Cs2TlVSe4 in I-42m by r2SCANh → calculated direct band gap 2.522 eV
tetragonal ordered Sc0.5Al0.5N in #115, +2% biaxial strain in the (001) plane by HSE06 → calculated direct band gap 4.114 eV
rhombohedral cesium sodium rhodium chloride CsNa2RhCl6 in #148, at 6 GPa by MN12-SX → calculated direct band gap 4.372 eV
hexagonal GST147 in #164, -0.75% uniaxial strain along [11-20] by B1WC (remark: doubtful) → calculated direct band gap 0.786 eV
monoclinic sodium lanthanum tantalum oxide NaLa2TaO6 in #14, +1.5% shear strain between [010] and [100] by DD-RSH-CAM → calculated direct band gap 7.284 eV
CaWO4 in P2/c, +0.8% biaxial strain in the (100) plane by r2SCAN+rVV10 → calculated direct band gap 3.975 eV
tetragonal gold gallium selenide AuGaSe2 in #84, +1% biaxial strain in the (110) plane by SCAN0 → calculated direct band gap 4.608 eV
trigonal magnesium cadmium zinc sulfide Mg2CdZn3S6 in #156 by HSEsol → calculated direct band gap 1.810 eV
TiO2(B) in C2/m, +1% uniaxial strain along [010] by LDA → calculated direct band gap 2.875 eV [experimental value: unstrained TiO2 (anatase, I41/amd): smallest direct gap 3.5 eV]
rhombohedral ZnSiS3 in #148 by r2SCAN+D3(BJ)-ATM → calculated direct band gap 2.239 eV
orthorhombic francium silver bromide Fr4AgBr3 in #65 by r2SCANh → calculated direct band gap 2.863 eV
monoclinic Ga2InAsSb2 in #8 by HSE06 → calculated direct band gap 0.310 eV
orthorhombic tellurium(IV) oxide in #43, +2% uniaxial strain along [010] by HSEsol → calculated direct band gap 5.072 eV [experimental value: unstrained TeO2 (alpha-TeO2 (paratellurite), P41212): smallest direct gap 3.79 eV (powder, diffuse reflectance spectroscopy)]
orthorhombic ordered GaP0.75Sb0.25 in #38 by MN15 → calculated direct band gap 2.410 eV
tetragonal ordered Mg0.5Zn0.5O in #115, +2% uniaxial strain along [001] by B3LYP → calculated direct band gap 4.066 eV [experimental value: Mg0.5Zn0.5O (alloy, P63mc): band gap 4.5 eV (film)]
tetragonal GaCu2BSe4 in #82 by GW (G0W0 from r2SCAN) → calculated direct band gap 1.745 eV
rhombohedral Al5In2P3As4 in #160, on the lattice of In2Ga5P3As4 by PBEsol → calculated direct band gap 1.435 eV
cubic ordered Sn0.5Ge0.5 in #216, +1.5% biaxial strain in the (001) plane by HSE06 (remark: doubtful) → calculated direct band gap 0.203 eV
monoclinic Pb6S2Se3Te in #10 by PBEsol (remark: doubtful: the gap is so narrow that the bands may be crossed or inverted) → calculated direct band gap 0.130 eV
TlAsTe2 in R3m by HSE06 → calculated direct band gap 0.999 eV
orthorhombic francium copper silver oxide Fr2CuAgO4 in #38, +2% uniaxial strain along [100] by revTPSS → calculated direct band gap 1.403 eV
orthorhombic SnHf2SiO8 in #35 by mTASK → calculated direct band gap 4.983 eV
tetragonal ordered AuBr0.5I0.5 in #101 by GW (G0W0 from HSE06) → calculated direct band gap 2.968 eV
3R-MoTe2 in R3m, +3% biaxial strain in the (0001) plane, other dimensions held by HSE06 → calculated direct band gap 1.210 eV [experimental value: MoTe2 (P63/mmc): smallest direct gap 1.06 eV (roughly, as the A exciton's energy, at an unstated temperature, by spectroscopic ellipsometry, on exfoliated multilayer flakes)]
RbK3Na2As2 in P3m1 by r2SCAN → calculated direct band gap 0.583 eV
InSiTe2S in C2, at 1 GPa by LDA → calculated direct band gap 0.785 eV
wurtzite aluminium antimonide in #186, +1.5% biaxial strain in the (0001) plane, other dimensions held by HSE06 → calculated direct band gap 1.414 eV [experimental value: unstrained AlSb (zincblende, F-43m): smallest direct gap 2.22 eV (298 K, electroreflectance)]
SrCaBr4 in Cmmm by HSE06 → calculated direct band gap 5.478 eV
InAl3PAs3 in Pmm2, -3% uniaxial strain along [010], other dimensions held by TASK → calculated direct band gap 2.045 eV
rhombohedral sodium rhodium oxide NaRhO2 in #160 by DD-r2SCANH → calculated direct band gap 3.259 eV [experimental value: NaRhO2 (R-3m): band gap 1.8 eV (298 K, UV-vis diffuse reflectance)]
ZnTe in F-43m, +1.6% uniaxial strain along [111], other dimensions held by GLLB-SC → calculated direct band gap 1.810 eV [experimental value: unstrained ZnTe (zinc blende, F-43m): band gap 2.25 eV]
monoclinic sodium thallium iron selenide NaTlFe2Se4 in #5 by HSE06 → calculated direct band gap 1.703 eV, max. atomic spin moment m_s 3.454 Bohr magnetons